Crystal & Symmetry & System & measured & Theory & Remark & Result \\
\hline
Ti$_{2}$AlC MAX phase & - & neutral vacancy on the Al sublattice (VAl), 32-atom cell & - & PBE & - & mean outward shift of the defect site's first shell of neighbours 0.006 Å; largest shift of a host atom 0.029 Å \\
monoclinic HfZrP$_{2}$Cl$_{2}$ & Pm, No. 6 & sheet, 1 layer & - & PBE+D3(BJ) & - & cleavage energy 0.36 J/m2 \\
tetragonal NiFe$_{7}$N$_{2}$ & P4/mmm, No. 123 & - & - & r2SCAN & - & density of states within about 0.4 eV of the Fermi level 0.670 states/eV per atom; spin polarisation near the Fermi level -73.65 %; largest spin moment on one atom 3.079 μB \\
orthorhombic molybdenum hemicarbide & - & (010)-oriented surface, 9.0 Å film & - & PBEsol & - & mean distance to the nearest neighbour 2.065 Å; distance between the film's outermost nuclei 7.601 Å; shortest distance between two atoms 2.021 Å \\
orthorhombic Ba$_{2}$CuO$_{3}$ & Immm, No. 71 & (001)-oriented surface, 6.5 Å film & - & PBEsol & - & surface energy 0.44 J/m2 \\
Sc2GaAlO6 & R3 & neutral Al interstitial, 40-atom cell & - & LDA & - & calculated widest gap near the Fermi level 1.995 eV; calculated gap between filled and empty levels 0.040 eV \\
2H-WSSe & P6$_{3}$mc, No. 186 & sheet, 2 layers & - & HSE06@PBE & doubtful & electron affinity 2.98 eV \\
wurtzite indium(III) phosphide & - & (11$\bar{2}$0)-oriented surface, 6.3 Å film & InP (F-43m): surface energy 0.86 J/m² (single crystal, (110) face, indentation bend fracture) & PBE & - & surface energy 0.56 J/m2 \\
2H β-gallium(II) selenide & - & sheet, 3 layers & bulk GaSe (P63/mmc): smallest direct gap 1.97 eV (powder, diffuse reflectance) & LDA & - & calculated smallest direct gap 1.103 eV \\
delafossite copper indium oxide & - & - & volume 13.60 Å³/atom (diffraction) & SevenNet-l3i5 (machine-learned potential) & - & volume 14.2 Å³/atom \\
tetragonal Co$_{2}$NiCu & I4/mmm, No. 139 & - & - & SevenNet-l3i5 (machine-learned potential) & without LO-TO splitting & top optical phonon 304 cm-1 \\
Ga$_{4}$AlInN$_{6}$ & Cm & - & - & HSE06@PBE & - & calculated band gap 2.63 eV \\
rhombohedral KLaO$_{2}$ & R$\bar{3}$m, No. 166 & neutral vacancy on the La sublattice (VLa), 28-atom cell & - & PBEsol & - & net spin moment of the cell 3 μB; largest spin moment on one atom 0.222 μB \\
orthorhombic RuNi$_{3}$ & Pmmn, No. 59 & (100)-oriented surface, 6.2 Å film & - & PBEsol & - & surface energy 2.38 J/m2 \\
orthorhombic CuInAl & Fmmm, No. 69 & (110)-oriented surface, 8.8 Å film & - & PET-MAD-S 1.6 (machine-learned potential) & - & surface energy 0.76 J/m2 \\
hexagonal HfLiGa & P$\bar{6}$m2, No. 187 & (11$\bar{2}$0)-oriented surface, 6.6 Å film & - & PBEsol & - & calculated band gap 0.00 eV \\
delafossite LaCuO$_{2}$ & R$\bar{3}$m, No. 166 & substitutional Zn on the Cu site (ZnCu), 25% Zn & - & PW91 & doubtful: a missing or small moment may come from starting with too little spin, or none & net spin moment of the cell 0.000 μB; largest spin moment on one atom 0.000 μB \\
Al6Te3Se2S & - & sheet & - & r2SCAN & doubtful: the cell and its end members may not have kept one structure & energy of mixing from Al2TeSe and Al2TeS as such sheets -2.163 meV/atom \\
monoclinic In$_{8}$AlGaAs$_{10}$ & Pm, No. 6 & - & - & PET-MAD-S 1.6 (machine-learned potential) & - & energy of formation -0.39 eV/atom \\
layered hexagonal aluminium nitride & P6$_{3}$/mmc, No. 194 & (0001)-oriented surface, 10.4 Å film & AlN (wurtzite, P63mc): electron affinity 1.9 eV (298 K) & HSE06@PBE & - & electron affinity 1.75 eV \\
CuPt-ordered In$_{2}$PAs & - & (11$\bar{2}$0)-oriented surface, 4.2 Å film & - & SCAN & doubtful: it includes the strain energy of another functional's geometry & surface energy 0.51 J/m2 \\
rhombohedral CdZnSeTe & R3m, No. 160 & (11$\bar{2}$0)-oriented surface, 8.6 Å film & - & WC & - & ionization energy 5.49 eV \\
monoclinic Pb$_{6}$TeS$_{2}$Se$_{3}$ & Cm, No. 8 & - & - & PET-OMAD-S (machine-learned potential) & - & volume 28.8 Å³/atom \\
trigonal Ta$_{2}$AgCu$_{3}$ & P3m1, No. 156 & substitutional W on the Ta site (WTa) (next to 3 Ag, 3 Cu and 6 Ta), 12.5% W & - & LAK & - & density of states within about 0.4 eV of the Fermi level 0.521 states/eV per atom \\
InAlNSb & P3m1 & - & - & PBEsol & doubtful & mean Fermi velocity 4.646 10⁵ m/s \\
cristobalite-type BPO4 & I-4 & Ge substituting for P, 1 in 5 & - & PBE & - & lattice constant a 4.477 Å; lattice constant c 6.823 Å; mean distance from the doped site to its 4 nearest neighbours 1.760 Å; change in volume per atom 3.393 % \\
antifluorite potassium chloroplatinate & - & - & - & PBE0@PBE & - & calculated smallest direct gap 3.877 eV \\
Sb4Se3Te3 & C2/m & - & - & PET-OMAD-S (machine-learned potential) & - & shear modulus (Hill average) 16.51 GPa; Young's modulus (Hill average) 42.25 GPa; Poisson's ratio (Hill average) 0.280; longitudinal speed of sound in a polycrystal 2.931 km/s; transverse speed of sound in a polycrystal 1.621 km/s; elastic Debye temperature 174.5 K \\
montroydite (HgO) & Pnma & - & band gap 1.9 eV (powder) & r²SCAN+D4 & - & calculated widest gap near the Fermi level 1.539 eV; calculated gap between filled and empty levels 1.539 eV \\
monoclinic ZnSiPAs & Cc, No. 9 & (010)-oriented surface, 11.6 Å film & - & r2SCAN & - & ionization energy 5.60 eV \\
β-platinum diiodide & - & (010)-oriented surface, 12.8 Å film & - & PBEsol & - & mean distance to the nearest neighbour 2.577 Å; distance between the film's outermost nuclei 10.84 Å; shortest distance between two atoms 2.524 Å \\
tetragonal AgCuZn$_{2}$ & P4/mmm, No. 123 & (110)-oriented surface, 6.4 Å film & - & WC & - & work function 4.44 eV \\